First-principles data

Q: What does HSE06 give for pyrite PdSe2 (-1% [010] uniaxial strain)?
A: The calculated bandgap energy is 0.00 eV.
In experiments on unstrained PdSe2 (layered pentagonal, Pbca), the band gap is 0.49 eV (300 K, photoconductor spectral response).

Task: estimate the HSE06 result for VNiSb in Pnma (on the lattice of VNiAs).
Answer: D(E) averaged from about 0.4 eV below to about 0.4 eV above EF 0.422 states/eV per atom

Task: estimate the HSE06 result for Pt5Al in Cmmm.
Answer: D(E) averaged from about 0.2 eV below to about 0.2 eV above EF 0.566 states/eV per atom

Task: estimate the r2SCAN+D3(BJ) result for NO2 in P-1 (pressure: 4.5 GPa).
Answer: bulk elastic modulus 39 GPa
When NO2 (ionic nitrosonium nitrate, orthorhombic, Pna21) is measured, the bulk modulus is 42.3 GPa (298 K, Vinet fit, extrapolated to zero pressure, X-ray diffraction compression).

Task: estimate the r2SCAN result for SrPtSb in P63/mmc.
Answer: bulk elastic modulus 68 GPa

Task: estimate the PBEsol result for In5AlN3As3 in P3m1 ([0001], [11-20] shear strain component = +4.5%).
Answer: D(E) averaged from about 0.4 eV below to about 0.4 eV above EF 0.113 states/eV per atom, strain energy per atom 3.085 meV/atom and τ_shear 1.073 GPa

Q: What does PET-MAD-S 1.6 (machine-learned potential) give for LiTaF6 in P4_2/mcm?
A: The formation energy per atom is -3.44 eV atom⁻¹.

Task: estimate the PBEsol result for Ca2SnMg2Se5 in I4mm (constrained to the Pb2SnMg2Se5 lattice) (remark: doubtful: the gap is so narrow that the bands may be inverted).
Answer: effective mass of electrons 0.23 m0

Q: What does HSE06+D3 give for TiSn3SSe7 in P3m1 (-1.5% equibiaxial strain in (0001))?
A: The calculated bandgap energy is 0.59 eV.

Q: What does r2SCAN give for TaV2Nb2Si10 in I4/mmm (pressure: 2.5 GPa)?
A: The D(E) averaged from about 0.4 eV below to about 0.4 eV above EF is 0.339 states/eV per atom.

Task: estimate the r2SCAN result for Sc2MnCdC in P4/mmm (remark: not the ground state; doubtful; without LO-TO splitting).
Answer: maximum zone-center phonon frequency (no LO-TO splitting) 695 cm⁻¹

Task: estimate the PET-OMat-S (machine-learned potential) result for PdNi4Cu4In3 in P3m1 (remark: without LO-TO splitting).
Answer: maximum zone-center phonon frequency (no LO-TO splitting) 233 cm⁻¹

Q: What does HSE06 give for ordered HfCuSn0.5Si0.5As in P-4m2?
A: The calculated bandgap energy is 0.00 eV.

Q: What does EAM (force field) give for Fe4Pt6CoNi in P4/mmm?
A: The mean atomic volume is 12.8 Å³ per atom.

Q: What does r2SCAN give for Ni7GaAs2 in I4/mmm?
A: The D(E) averaged from about 0.2 eV below to about 0.2 eV above EF is 0.439 states/eV per atom.

Task: estimate the rVV10 result for C10H10Br2CdN6O2 in P-1.
Answer: calculated bandgap energy 2.02 eV

Q: What does r2SCAN give for NaLi2Ba3SbBi2 in Cm?
A: The hole effective mass (harmonic mean over directions) is 0.222 m0.

Q: What does r2SCAN give for rock-salt GaTe in Fm-3m (-0.75% [001] uniaxial strain)?
A: The density ρ is 6.530 g/cm^3, the average nearest-neighbour interatomic distance is 2.908 angstrom, the shortest center-to-vertex distance in the Te coordination polyhedron is 2.908 angstrom, the longest Te–X distance (X = first-shell neighbor) is 2.937 angstrom and the average transverse strain is 0.244 %.
When unstrained GaTe (monoclinic, C2/m) is measured, the density is 5.44 g/cm³.

Q: What does HSE06 give for SrPS4 in P-1 (remark: doubtful: it includes the strain energy of another functional's geometry)?
A: The formation energy per atom is -0.98 eV atom⁻¹.

Q: What does PET-MAD-S 1.6 (machine-learned potential) give for Ti3MoC4 in R-3m?
A: The formation energy per atom is -0.81 eV atom⁻¹.

Q: What does rev-vdW-DF2 give for ordered W0.75Mo0.25S2 in Imm2 (pressure: 4 GPa)?
A: The calculated direct band gap is 1.468 eV.
When W0.75Mo0.25S2 (alloy, P63/mmc) is measured, the band gap is 2.27 eV (1 layer, 300 K, scanning tunnelling spectroscopy).

Task: estimate the PBEsol result for high tridymite (SiO2) ([11-20], [0001] shear strain component = +1.5%).
Answer: strain energy per atom 0.517 meV/atom and τ_shear 0.658 GPa

Q: What does DD-RSH-CAM give for C2H6Zn in P2_1/c?
A: The calculated bandgap energy is 7.13 eV.

Q: What does MACE-MPA-0 (machine-learned potential) give for Ag2LiSbTe4 in I-42m?
A: The Hill shear modulus is 7.24 GPa, the Hill-averaged Young's modulus is 19.88 GPa, the elastic stiffness constant C11 is 31.31 GPa, the elastic stiffness constant C12 is 22.81 GPa, the elastic stiffness constant C13 is 23.78 GPa and the elastic stiffness constant C33 is 33.06 GPa.